1. InLa2Zn3Al4 in P-4m2, No. 115: DFT-r2SCAN N(E) within ~0.2 eV of E_F 0.256 states/eV per atom
2. potassium tellurate in I4/mmm, No. 139: DFT-HSE06 average volume per atom 15 Å³ per atom [experiment: K2TeO4 (Pnma): volume = 18.52 Å³/atom (diffraction)]